| compound | space group | case | functional | result | lab value |
|---|---|---|---|---|---|
| In3GaAs4 | #160 | (0001) in-plane biaxial strain of -0.8% | MACE-MPA-0 (machine-learned potential) | strain-induced change in total energy 1.206 meV atom⁻¹; half-trace of the in-plane stress tensor (compression negative) -0.860 GPa | - |
| NaMgSb | #129 | - | DFT (PBE) | volume 28.4 Å3/atom | volume 27.57 Å³/atom (diffraction) |
| SrAl2ZrO6 | #123 | - | DFT (PBEsol) | ΔHf -3.04 eV/atom | - |
| Cu | #225 | - | GFN1-xTB (tight binding) | volume 14.0 Å3/atom | volume 11.81 Å³/atom (diffraction) |
| wurtzite InN | P63mc | -1.5% biaxial strain in the (0001) plane | PBE0 | calculated minimum direct energy gap 1.421 eV | unstrained InN (wurtzite, P63mc): band gap 0.7 eV (298 K, approximate) |
| LiZrNbAg | #25 | (100) in-plane biaxial strain of +2% | WC | electronic DOS in a window of about ±0.2 eV centered on the Fermi energy 1.008 states/eV per atom | - |
| Sr2TiSnO6 | #99 | (001) in-plane biaxial strain of +1.5% | DFT-LDA | strain-induced change in total energy 5.983 meV atom⁻¹; half-trace of the in-plane stress tensor (compression negative) 5.328 GPa | - |
| GeSi3C4 | #25 | - | DFT-LDA | volume 10.8 Å3/atom | - |